Computed values

Nb, (001) biaxial strain, ε = -0.75% by GGA-PBEsol -> DOS within ~0.2 eV of EF 1.484 states/eV per atom, Fermi-surface average of vF 5.712 10⁵ m/s, directionally averaged bare plasma frequency 9.439 eV, intraband plasma frequency ωp (E ∥ ab) 9.478 eV, c-axis unscreened plasma energy 9.362 eV, ⟨ρλ⟩ (orientational average) 3.825 10⁻¹⁶ Ω m²; vs experimental value: unstrained Nb (Im-3m): plasma energy 7.21 eV (from infrared Drude fit, optical), plasma energy 7.91 eV (from infrared Drude fit, optical), product of resistivity and mean free path 3.7 10⁻¹⁶ Ω m² (the empirical constant of Goodman and Kuhn)
fluorite-type Cl2Sr in Fm-3m, (001) biaxial strain, ε = +2% by RPBE -> calculated minimum vertical band gap 5.613 eV; vs experimental value: unstrained Cl2Sr (Fm-3m): band gap 7.5 eV (Cl K and L2)